* GeInSb3S7 (P3m1): rVV10 formation energy -0.4 eV atom⁻¹
* zinc-blende ZnSe (F-43m): PET-OMat-S (machine-learned potential) G_Hill 27.78 GPa, polycrystalline Young's modulus (Hill) 71.46 GPa, elastic tensor component C11 79.02 GPa, elastic tensor component C12 44.01 GPa, elastic tensor component C44 37.87 GPa [lab value: shear modulus = 28.9 GPa (polycrystal, ultrasonic pulse-echo overlap), Young's modulus = 70.3 GPa (polycrystal, CVD material), C11 = 85.9 GPa (298 K), C12 = 49.8 GPa (cubic), C44 = 44 GPa (cubic, 293 K)]
* Mo2 Se1 Te3 (P3m1, No. 156), -0.5% biaxial strain in the (0001) plane: GW (G0W0 from PBE) theoretical E_gap 1.0 eV
* cubic perovskite PbTiO3, started as Pm-3m: SCAN theoretical E_gap 2.0 eV
* C5 Si4 Sn1 (R3m, No. 160), +2.4% biaxial strain in the (10-10) plane: GFN1-xTB (tight binding) average volume per atom 12 Å³/atom
* N5 Sc3 Y2 (C2/m, No. 12): PET-OMAD-S (machine-learned potential) formation energy -2.0 eV atom⁻¹
* HfZr2N3 (P-3m1): SevenNet-l3i5 (machine-learned potential) elastic tensor component C44 145.8 GPa, Hill-averaged Poisson ratio 0.285, polycrystalline longitudinal elastic wave velocity vl 6.687 km/s, vt (polycrystal) 3.667 km/s, elastic-constant Debye temperature TD 530.2 K
* Ba1 Ca1 Si4 (P2/m, No. 10), +1% uniaxial strain along [010]: PBE a 5.195 Å, unit-cell edge length b 4.043 Å, c lattice constant 6.848 Å, density ρ 3.346 g/cm3, average nearest-neighbor distance ⟨dNN⟩ 2.657 Å, shortest bond length from Si to its first coordination sphere 2.394 Å
* Ge2SiN4 (Cc): PBEsol average volume per atom 11 Å³/atom
* HfZrCl8 (P2), +1.5% biaxial strain in the (001) plane: HSE06@PBE theoretical min. direct gap 5.266 eV
* CaSn2ZnS4 (P4mm), at 2 GPa: HSE06 theoretical E_gap 0.0 eV
* Cd5 S1 Se3 Te1 (Imm2, No. 44): HSE06 theoretical min. direct gap 1.344 eV
* TiTa4NbC6 (Cm), -4.5% uniaxial strain along [010], other dimensions held: PET-OMAD-S (machine-learned potential) energy difference ΔE with respect to the unstrained lattice 37.34 meV per atom, σ (uniaxial, tension positive) -25.95 GPa
* rocksalt ZnTe (Fm-3m, No. 225): PBE DOS within ~0.2 eV of EF 0.517 states/eV per atom, mean magnitude of the group velocity on the Fermi surface 6.275 10⁵ m/s, G_Hill 20.42 GPa, polycrystalline Young's modulus (Hill) 54.62 GPa, elastic tensor component C11 93.74 GPa, elastic tensor component C12 36.98 GPa [lab value: ZnTe (F-43m): shear modulus = 23 GPa (polycrystal, 298 K), Young's modulus = 61.1 GPa]
* alpha-Na2IrO3: PBE DOS within ~0.4 eV of EF 0.471 states/eV per atom, spin polarisation of the electronic states near the Fermi level -42.54 %, maximum site-projected spin moment 0.609 μB [lab value: ordered moment = 0.22 μB (for Ir, zigzag order, neutron diffraction)]
* Al1 O3 Sc1 (C2/m, No. 12), -0.75% biaxial strain in the (001) plane: PBE longest Al–X distance (X = first-shell neighbor) 2.133 Å, strain perpendicular to the (001) plane 0.547 %